Computed values

TlBiF6 (space group Amm2)
functional: r²SCAN
net moment: 0.00 μB per atom

K2Ag3Pb2O6 (space group P-31m)
functional: r²SCAN
net moment: 0.00 μB per atom

MgCrO2 (space group I4/mcm)
functional: r2SCAN+U
net moment: 0.00 μB per atom

Ga2SeS2 (space group Imm2)
functional: r2SCAN+rVV10
net moment: 0.00 μB per atom

Lu9Al7O24 (space group R-3c)
functional: HSE
net moment: 0.00 μB per atom

y-Y2Si2O7
functional: r²SCAN
net moment: 0.00 μB per atom

NiTiO3 (space group P1)
functional: r2SCAN+U
net moment: 0.13 μB per atom
experiment: NiTiO3 (R-3): saturation moment per atom 0.446 μB (in a saturating field, 1.5 K, pulsed-field magnetisation)

Na2LiSn2 (space group I4_1/a)
functional: r²SCAN
net moment: 0.00 μB per atom

Li3Fe2O5 (space group P-1)
functional: r2SCAN+U
net moment: 0.00 μB per atom

Sr3Pb4Te7 (space group R3)
functional: r2SCAN+rVV10
net moment: 0.00 μB per atom

Fe2O3(OH) (space group P1)
functional: r2SCAN+U
net moment: 0.04 μB per atom

Pd2SbTe (space group P-6m2)
functional: r²SCAN
net moment: 0.00 μB per atom

K2NbO3(OH) (space group Cm)
functional: r²SCAN
net moment: 0.00 μB per atom

Ag2TeS4 (space group C2)
functional: GGA-PBE
net moment: 0.00 μB per atom

NaV7O8 (space group Fm-3m)
functional: r²SCAN
net moment: 0.00 μB per atom

B2O3 (space group R-3c)
functional: GGA-PBE
net moment: 0.00 μB per atom

KV3O6(SeO3)2 (space group P6_3)
functional: r2SCAN+rVV10
net moment: 0.00 μB per atom

ScPtSi2 (space group Pnma)
functional: r²SCAN
net moment: 0.00 μB per atom

YSc2UO6 (space group Pmc21)
functional: r²SCAN
net moment: 0.00 μB per atom

SrMn2Bi2 (space group I4/mmm)
functional: r2SCAN+rVV10
net moment: 0.00 μB per atom

Mn3Ga4Si3N10 (space group C2)
functional: r²SCAN
net moment: 0.00 μB per atom

Fe4Co3Ga (space group Im-3m)
functional: r²SCAN
net moment: 2.15 μB per atom

SnI2F2 (space group I4/mmm)
functional: r2SCAN+rVV10
net moment: 0.00 μB per atom

NbTe2I2 (space group P-1)
functional: r2SCAN+rVV10
net moment: 0.00 μB per atom